TiCrC2 [No. 194], (0001) face by RPA, on RPBE's structures => E_ads^RPA(CO) -1.95 eV
indium [No. 225], (111) face by r2SCAN+rVV10 => E_vac − EF 3.96 eV; vs observed: In (I4/mmm): work function 4.12 eV